Computed values

When ZrAuAl [F-43m] is calculated with PET-OMAD-S (machine-learned potential) (remark: without LO-TO splitting), the top optical phonon is 262 cm-1.
We ran PBEsol on tetragonal Sr2AlO3H [I4mm, No. 107] (remark: without LO-TO splitting) and found that its top optical phonon is 925 cm-1.
When orthorhombic Sr2ZnGa3 [Pmm2, No. 25] is calculated with PET-OMAD-S (machine-learned potential) (remark: without LO-TO splitting), the top optical phonon is 213 cm-1.
We ran LDA on rhombohedral manganese disulfide [R-3m, No. 166] ((0001)-plane biaxial strain: +3.6%) (remark: without LO-TO splitting) and found that its top optical phonon is 351 cm-1. Experiment gives unstrained MnS2 (pyrite, Pa-3) a highest zone-centre phonon of 480 cm⁻¹ (powder, Raman scattering in diamond anvil cell).
We ran r2SCAN on Sc4La3BiO12 [P1] (+1% biaxial strain in the (001) plane) (remark: without LO-TO splitting) and found that its top optical phonon is 684 cm-1.
We ran r2SCAN on rhombohedral CsClF6 [R-3, No. 148] (remark: without LO-TO splitting) and found that its top optical phonon is 579 cm-1.
When trigonal TaV3In2C2 [P3m1, No. 156] is calculated with PET-MAD-S 1.6 (machine-learned potential) (remark: without LO-TO splitting), the top optical phonon is 665 cm-1.
We ran PET-OMat-S (machine-learned potential) on monoclinic Y6In2GaP3 [C2/m, No. 12] ((010)-plane biaxial strain: +1%) (remark: without LO-TO splitting) and found that its top optical phonon is 302 cm-1.
We ran PBEsol on tetragonal Lu3O4Br [P4/mmm, No. 123] (remark: without LO-TO splitting) and found that its top optical phonon is 568 cm-1.
We ran PBEsol on rhombohedral InAl4P3As2 [R3m, No. 160] (P = 1.5 GPa) (remark: without LO-TO splitting) and found that its top optical phonon is 463 cm-1.
When SiGe2 [P-3m1] is calculated with r2SCAN (remark: without LO-TO splitting), the top optical phonon is 471 cm-1.
We ran r2SCAN on tetragonal BaCa3Se4 [P4/mmm, No. 123] (P = 8 GPa) (remark: without LO-TO splitting) and found that its top optical phonon is 276 cm-1.
We ran PBEsol on rhombohedral MgBiO3 [R-3, No. 148] (remark: without LO-TO splitting) and found that its top optical phonon is 551 cm-1.
We ran LDA+SOC on HgBe3Te4 [Amm2] (remark: without LO-TO splitting) and found that its top optical phonon is 487 cm-1.
We ran PBEsol on zircon (ZrSiO4) ((110)-plane biaxial strain: -1%) (remark: without LO-TO splitting) and found that its top optical phonon is 1013 cm-1. When unstrained ZrSiO4 (zircon, tetragonal, I41/amd) is measured, the highest zone-centre phonon is 1008 cm⁻¹ (Raman spectroscopy).
We ran HSE06 on Ru3Pt2Ni [P4/mmm] (+0.75% biaxial strain in the (100) plane) (remark: without LO-TO splitting) and found that its top optical phonon is 257 cm-1.